Within PBE+D3(BJ), substitutional silicon on the gallium site (SiGa) in trigonal GaInSe$_{2}$ in P$\bar{3}$m1, #164 (biaxial ε$_{∥}$ = -1.2% on (0001), doping level 1/8) (remark: doubtful) is found to have a substitution energy of 1.61 eV.

Within vdW-DF-C09, the (110) surface plane of tetragonal ZrHfO$_{4}$ in I4$_{1}$/a, #88 (slab thickness = 3.6 Å) is found to have an ionization potential of 6.14 eV.

triclinic SnMg$_{4}$SiGe$_{2}$O$_{12}$ in P1, #1 was studied in PBEsol+D3(BJ) (remark: doubtful: it includes the strain energy of another functional's geometry), where its energy of mixing from Mg2SnGeO6 and Mg2SiGeO6 in the Cm structure equals -18.23 meV/atom.

Within GGA-PBE, the (111) surface plane of L12 Pd$_{3}$Lu (slab thickness = 6.9 Å) is found to have a density of states within about 0.2 eV of the Fermi level of 0.517 states/eV per atom.

Within GGA-PBE, monoclinic Al$_{2}$GaIn$_{2}$PAs$_{4}$ in Cm, #8 is found to have a hole mass (harmonic mean over directions) of 0.112 m_e and an energy of mixing from In3Al2PAs4 and Ga3Al2PAs4 in the Cm structure of 8.344 meV/atom.

The (10$\bar{1}$0) surface plane of trigonal PbCa$_{2}$F$_{6}$ in P$\bar{3}$m1, #164 (slab thickness = 10.4 Å) was studied in GGA-PBE, where its ionization potential equals 6.82 eV.

The (10$\bar{1}$0) surface plane of 4H-SiC (8.0 Å thick hydrogen-passivated film) was studied in HSE06@PBE, where its calculated smallest direct gap equals 3.774 eV. Experiment gives bulk SiC (3C, F-43m) a smallest direct gap of 6.0 eV (298 K).

Within GGA-PBE, the (001) surface plane of C49 ZrSi$_{2}$ (slab thickness = 7.4 Å) is found to have a surface energy of 1.51 J/m2.

Within GGA-PBE, trigonal ZnCdS$_{2}$ in P3m1, #156 is found to have a lattice constant a of 4.011 Å and a lattice constant c of 6.635 Å.

CaAl2Si2-type Cd$_{2}$BaAs$_{2}$ was studied in r²SCAN, where its lattice constant a equals 4.546 Å, its lattice constant c equals 7.738 Å, its density equals 6.138 g/cm³, its mean distance to the nearest neighbour equals 2.866 Å and its shortest distance between two atoms equals 2.751 Å. Measurements on it find a = 4.492, c = 7.689 Å (powder X-ray diffraction).

Within MACE-MPA-0 (machine-learned potential), substitutional molybdenum on the tungsten site (MoW) in tetragonal Al$_{4}$W in I4/m, #87 (on 1 of 5 sublattice sites) is found to have a substitution energy of -0.43 eV.

A 2D sheet of trigonal WSSe in P$\bar{3}$m1, #164 (3L) was studied in LDA (remark: doubtful), where its electron affinity equals 3.86 eV.

The (110) surface plane of cubic ScNaCs$_{2}$F$_{6}$ in Fm$\bar{3}$m, #225 (slab thickness = 9.1 Å) was studied in LDA, where its surface energy equals 0.49 J/m2.

The (11-20) surface of Pb2CGe in R3m (4.1 Å film) was studied in PET-MAD-S 1.6 (machine-learned potential), where its surface energy equals 0.51 J/m2.

The (110) surface plane of tetragonal SnPbTe$_{2}$ in P4/mmm, #123 (slab thickness = 16.2 Å) was studied in PET-OMAD-S (machine-learned potential), where its surface energy equals 0.22 J/m2.

The (11$\bar{2}$0) surface plane of trigonal Cd$_{2}$AsCl in P3m1, #156 (slab thickness = 9.0 Å) was studied in LDA (remark: doubtful: it includes the strain energy of another functional's geometry), where its surface energy equals 0.17 J/m2.

The (110) surface plane of orthorhombic Ge$_{2}$N$_{2}$O in Imm2, #44 (slab thickness = 11.8 Å) was studied in GGA-PBE, where its surface energy equals 1.49 J/m2.

Substitutional chlorine on the sulfur site (ClS) in 1T-HfS$_{2}$ in P$\bar{3}$m1, #164 (biaxial ε$_{∥}$ = -3% on (0001), doping level 1/18) was studied in MACE-MPA-0+D3(BJ) (machine-learned potential), where its substitution energy equals -0.67 eV.

rhombohedral Ga$_{4}$InAs$_{5}$ in R3m, #160 was studied in GGA-PBEsol, where its calculated band gap equals 0.00 eV. In the lab, Ga0.8In0.2As (alloy, F-43m) shows a band gap of 1.13 eV (film, 300 K, direct, epitaxial single crystal on (100) GaAs, n = 1e17 to 1e18 cm-3, electroreflectance).

Within LDA, the (100) surface plane of orthorhombic VYAs$_{4}$ in Pmn2$_{1}$, #31 (slab thickness = 3.5 Å) is found to have a mean distance to the nearest neighbour of 2.504 Å, a distance between the film's outermost nuclei of 2.256 Å and a shortest distance between two atoms of 2.413 Å.

Within HSE06+D3(BJ), trigonal ZnMg$_{2}$Si$_{3}$N$_{6}$ in P31m, #157 (remark: doubtful: it includes the strain energy of another functional's geometry) is found to have an energy of mixing from ZnSiN2 and MgSiN2 in the P3m1 structure of -7.529 meV/atom.

Within GGA-PBEsol, tetragonal PtFe$_{3}$Ni$_{4}$ in I4/mmm, #139 is found to have a density of states within about 0.4 eV of the Fermi level of 0.838 states/eV per atom, a spin polarisation near the Fermi level of -48.98 %, a largest spin moment on one atom of 2.766 μB and an energy of mixing from NiFe and NiPt in the P4/mmm structure of -19.66 meV/atom.

The (11$\bar{2}$0) surface plane of hexagonal AlHf in P$\bar{6}$m2, #187 (slab thickness = 9.2 Å) was studied in GGA-PBE, where its surface energy equals 1.42 J/m2.

A (110)-oriented slab of NiPtGeSi (thickness ≈ 7 Å, indexed as {110} in the underlying tetragonal cell, Hf substituted for the outermost Ge) was studied in GGA-PBEsol, where its work function equals 3.56 eV.

The (100) surface plane of alpha-cristobalite SiO$_{2}$ (slab thickness = 7.6 Å) was studied in HSE06@PBE, where its ionization potential equals 9.39 eV. In the lab, SiO2 (amorphous) shows an ionisation energy of 9.4 eV.

trigonal AlGa$_{2}$InSb$_{4}$ in P3m1, #156 was studied in GGA-PBEsol, where its formation energy equals -0.08 eV/atom.

Within GGA-PBEsol, ordered ZnTe$_{0.25}$Se$_{0.25}$S$_{0.5}$ in #111 is found to have a density of 5.006 g/cm³, a mean distance to the nearest neighbour of 2.396 Å, a lattice constant a of 5.612 Å, a lattice constant c of 5.606 Å, a mean distance from Te to its 4 nearest neighbours of 2.558 Å and a mean distance from S to its 4 nearest neighbours of 2.360 Å.

The (110) surface plane of tetragonal AlScN$_{2}$ in P4/mmm, #123 (slab thickness = 6.5 Å) was studied in LDA, where its electron affinity equals 2.55 eV.

Within WC, the (11$\bar{2}$0) surface plane of rhombohedral Ca$_{2}$N in R$\bar{3}$m, #166 (slab thickness = 3.6 Å) is found to have a density of states within about 0.2 eV of the Fermi level of 0.273 states/eV per atom.

monoclinic Al$_{3}$InSc$_{4}$N$_{8}$ in P2/m, #10 was studied in GGA-PBEsol, where its mean distance from Al to its 6 nearest neighbours equals 2.139 Å.

Substitutional chromium on the tungsten site (CrW) in rhombohedral WS$_{2}$ (on 1 of 16 sublattice sites) was studied in PBE+D3(BJ) (remark: doubtful), where its substitution energy equals 0.57 eV.

Within MACE-MPA-0 (machine-learned potential), orthorhombic NbTaSc$_{2}$O$_{8}$ in C222, #21 is found to have an elastic Debye temperature of 438.5 K.